Computed values

## Nb3HfO8 (space group Pmm2, orthorhombic)
CHGNet 0.3.0 (machine-learned potential) results
volume: 11.2 Å³/atom

## Cu2CaO2 (space group I41/amd, tetragonal)
LDA+U results
volume: 12.2 Å³/atom

## TaSbO5 (space group Cmcm, orthorhombic), under an applied pressure of 1.5 GPa
DFT (PBE) results
volume: 18.4 Å³/atom

## InGaPAs (space group Pmm2)
DFT (PBE) results
volume: 25.5 Å³/atom

## B6N5P (space group P-6m2)
PBE+D3(BJ) results
volume: 10.2 Å³/atom

## GeSi5 (space group Imm2, orthorhombic)
PET-MAD-S 1.6 (machine-learned potential) results
volume: 20.6 Å³/atom

## BiTlS2 (space group R-3m, rhombohedral), under an applied pressure of 1.5 GPa
r2SCAN meta-GGA results
volume: 26.5 Å³/atom
measured: BiTlS2 (R-3m) at ambient pressure: volume 26.59 Å³/atom (295 K, diffraction)

## Sn2CGe (space group R3m)
DFT (PBEsol) results
volume: 21.8 Å³/atom

## AlTi2Hf2N3 (space group P63/mmc, hexagonal), +1% (0001) biaxial strain
PET-MAD-S 1.6 (machine-learned potential) results
volume: 12.7 Å³/atom

## AlB4N4P (space group R3m, rhombohedral), -0.75% (0001) biaxial strain
DFT (PBE) results
volume: 7.9 Å³/atom

## Ni4CoMn3 (space group Cmmm, orthorhombic)
MACE-MPA-0 (machine-learned potential) results
remark: doubtful: it relaxed to a cell whose proportions differ from the given one's by over 8%
volume: 11.7 Å³/atom

## Ge3SeTe2 (space group C2/m, monoclinic), under an applied pressure of 2 GPa
DFT (PBEsol) results
volume: 23.4 Å³/atom

## AgCu2Al2 (space group R3m)
AM05 results
volume: 14.0 Å³/atom

## monoclinic CoGe (space group C2/m, monoclinic)
r2SCAN meta-GGA results
volume: 13.0 Å³/atom

## InGa3O6 (space group R3)
PET-OMAD-S (machine-learned potential) results
volume: 10.4 Å³/atom

## In5Al2NAs6 (space group Imm2)
PET-OMAD-S+D3(BJ) (machine-learned potential) results
volume: 23.8 Å³/atom

## Si2GeO6 (space group C2)
PET-OMat-S (machine-learned potential) results
volume: 13.6 Å³/atom

## h-RuZrP (space group P-62m, hexagonal)
revPBE results
volume: 15.5 Å³/atom

## NbTaO4 (space group P21/c, monoclinic), [100] axis strained uniaxially by +3%
DFT (PBEsol) results
volume: 11.7 Å³/atom

## RbCsClI (space group P4mm, tetragonal), -3.6% (001) biaxial strain
optB88-vdW results
volume: 45.3 Å³/atom

## LiB4Ge (space group Pmmm, orthorhombic)
DFT (PBE) results
volume: 9.6 Å³/atom

## ReMo4 (space group C2/m, monoclinic), -1% (001) biaxial strain
PET-OMat-S (machine-learned potential) results
volume: 15.5 Å³/atom

## AlAgLi2N2 (space group Pmn21, orthorhombic), under an applied pressure of 6 GPa
DFT (PBE) results
volume: 10.2 Å³/atom

## Ge2C3 (space group R3m, rhombohedral)
GFN1-xTB (tight binding) results
volume: 11.5 Å³/atom

## ZrHfMgSrO6 (space group Pmm2, orthorhombic)
DFT (PBEsol) results
volume: 14.0 Å³/atom

## Pd6GeSi2 (space group P-6, hexagonal), [0001] axis strained uniaxially by +2%
r2SCAN meta-GGA results
volume: 14.5 Å³/atom

## Mg2SrAs2 (space group P-3m1, trigonal)
DFT (PBEsol) results
volume: 24.6 Å³/atom

## NiI2 (space group R-3m, rhombohedral), under an applied pressure of 3 GPa
rev-vdW-DF2 results
volume: 25.7 Å³/atom

## Hf3SrBa2O9 (space group Cmmm, orthorhombic)
MACE-MPA-0+D3(BJ) (machine-learned potential) results
volume: 14.4 Å³/atom

## Rh4Eu2BaGe16 (space group I4/mmm, tetragonal)
PBE+U results
volume: 20.8 Å³/atom

## B1 MgTe, [111] axis strained uniaxially by +1%
r2SCAN+D3(BJ)+SOC results
volume: 25.9 Å³/atom
measured: unstrained MgTe (P63mc): volume 33.00 Å³/atom (diffraction)

## GaBN2 (space group P-62m), at 0.5 GPa
r2SCAN+rVV10 results
volume: 11.1 Å³/atom